DFT results

Compound & Space group & System & Functional & Volume [Å³ per atom] & lab value \\
\hline
hexagonal SrZn$_5$ & P6/mmm & - & HSE & 20.3 & SrZn5 (Pnma): volume = 19.59 Å³/atom (diffraction) \\
Cd3Hg2S4Te & Imm2 & - & N12 & 26.9 & - \\
trigonal ZrTiSnS$_6$ & P3m1 & -1% uniaxial deformation along [11$\bar{2}$0] & rVV10 & 22.1 & - \\
orthorhombic TaW$_3$ & Immm & - & r²SCAN & 16.3 & - \\
orthorhombic Ba$_2$Br$_5$ & Ibam & - & HSE & 33.3 & - \\
rhombohedral La$_2$Se$_3$ (dilanthanum triselenide) & R$\bar{3}$c & - & B3PW91 & 33.7 & - \\
rhombohedral ordered In$_{0.5}$Ga$_{0.5}$YN$_2$ & R3m & - & r²SCAN & 15.9 & - \\
Te2PtS6 & C2/m & - & rev-vdW-DF2 & 23.4 & - \\
rhombohedral MgLaAg$_2$ & R$\bar{3}$m & - & HSE & 24.4 & - \\
orthorhombic BaCa$_2$S$_3$ & Immm & - & LDA & 25.0 & - \\
FeIr4 & R-3m & - & HSE & 13.8 & - \\
tetragonal CdIn$_2$SiN$_4$ & I$\bar{4}$2m & under 10 GPa pressure & r²SCAN & 12.9 & - \\
beta-beryllium monoxide & - & under 2.5 GPa pressure & GGA-PBEsol & 7.1 & BeO (P42/mnm) at ambient pressure: volume = 6.97 Å³/atom (diffraction) \\
hexagonal Au$_3$Sn$_2$In & P$\bar{6}$m2 & - & GGA-PBEsol & 21.8 & - \\
monoclinic Ta$_2$Nb$_4$Mo$_5$W & Cm & - & HSE & 16.5 & - \\
tetragonal ordered Ga$_{0.2}$Al$_{0.8}$P$_{0.4}$As$_{0.6}$ & I$\bar{4}$m2 & -0.75% uniaxial deformation along [110] & LDA & 21.3 & - \\
wurtzite AlSb & P63mc & -2.25% biaxial strain in the (0001) plane & GGA-PBEsol & 28.3 & unstrained AlSb (F-43m): volume = 28.86 Å³/atom (diffraction) \\
orthorhombic InAl$_2$B$_2$N$_5$ & Imm2 & +1.5% uniaxial deformation along [001] & r²SCAN & 9.3 & - \\
tetragonal Sc$_3$Zr & I4/mmm & - & r²SCAN+SOC & 24.1 & - \\
WZrS2Se2 & P3m1 & -0.8% biaxial strain in the (0001) plane & rVV10 & 21.8 & - \\
In3Ga3Al2As8 & R3m & - & GGA-PBEsol & 24.7 & - \\
tetragonal SrCuSeF & P4/nmm & -1% uniaxial deformation along [110] & GGA-PBEsol & 17.5 & unstrained SrCuSeF (P4/nmm): volume = 18.25 Å³/atom (diffraction) \\
SrBePH & P3m1 & - & LDA & 14.3 & - \\
trigonal Pb$_5$CdS$_5$Se & P3m1 & -1% uniaxial deformation along [0001] & MACE-MPA-0 (machine-learned potential) & 26.5 & - \\